DFT results

r²SCAN+U gives Au2ZrTiO5 in P-1, No. 2 a formation energy per atom of -2.30 eV per atom.
DFT-r2SCAN gives Li4ZnBeO4 in I-42m, No. 121 a volume per atom of 8.4 Å3/atom.
r²SCAN+rVV10 predicts that Hf2TeO6 in P2_1/c, No. 14 has a volume per atom of 12.4 Å3/atom.
r²SCAN+rVV10 predicts that YCu5S4 in P2/m, No. 10 has a net magnetic moment μ of 0.00 μB/atom.
r²SCAN+rVV10 gives PdGeSb2S6 in C2, No. 5 a net magnetic moment μ of 0.00 μB/atom.
DFT-r2SCAN predicts that Li2Cu4AuAsCl in P4/nmm, No. 129 has a net magnetic moment μ of 0.00 μB/atom.
r²SCAN+rVV10 gives a chalcopyrite magnesium silicon nitride(102) slab in I-42d, No. 122 a surface energy per unit area of 2.57 J/m2.
Measurements on CrB2 (P6/mmm) find a shear modulus of 175 GPa (single crystal, 300 K, rectangular parallelepiped resonance) and a Young's modulus of 540 GPa. DFT-r2SCAN gives chromium diboride in P6_3/mmc, No. 194 a shear modulus of elasticity of 234.9 GPa and a Young modulus of 550 GPa.
DFT-r2SCAN gives Co3ZnGa3 in Pnma, No. 62 a formation energy per atom of -0.15 eV per atom.
DFT-r2SCAN predicts that CuSc3O6 in Imma, No. 74 has a formation energy per atom of -3.02 eV per atom.
DFT-r2SCAN gives Ce6Fe2Ga in C2/m, No. 12 a volume per atom of 23.2 Å3/atom.
r²SCAN+U predicts that SrFe4O7 in C2/c, No. 15 has a formation energy per atom of -1.94 eV per atom.
DFT-r2SCAN gives Ir2PdGe in Immm, No. 71 a formation energy per atom of -0.07 eV per atom.
r²SCAN+rVV10 predicts that Cs8AuIn8Ga3 in R-3c, No. 167 has a mass per unit volume of 4.86 g/cm3, an energy relative to competing phases of 20 meV atom⁻¹ and an energy of cohesion of 2.30 eV per atom.
DFT-HSE06 predicts that BaBeSiO4 in P63 has a calculated smallest direct gap of 6.65 eV.
r²SCAN+rVV10 predicts that Cu2ZnFeAl3Te8 in Cmm2, No. 35 has a net magnetic moment μ of 0.00 μB/atom.
DFT-r2SCAN gives a V2Fe4ZnSi(210) slab in P4/mmm, No. 123 a surface energy per unit area of 2.54 J/m2.
DFT-r2SCAN predicts that VCo3Be2 in Cmmm, No. 65 has a formation energy per atom of -0.20 eV per atom.
DFT-r2SCAN predicts that Sr2Sc2O5 in Ima2, No. 46 has a calculated smallest direct gap of 3.73 eV.
DFT-r2SCAN gives MnRu2Ga2Ge in P4mm a volume per atom of 13.9 Å3/atom.
DFT-r2SCAN predicts that Ba3NiO5 in I4/mcm, No. 140 has a net magnetic moment μ of 0.44 μB/atom.
DFT-r2SCAN gives CoRu3 in P-6m2, No. 187 a formation energy per atom of 0.11 eV per atom.
DFT-r2SCAN gives Ti4Cr2InSn in P-4m2, No. 115 a shear modulus of elasticity of 51 GPa and a Young modulus of 132 GPa.
r²SCAN+rVV10 gives TiGe2N4 in R-3, No. 148 a volume per atom of 12.8 Å3/atom.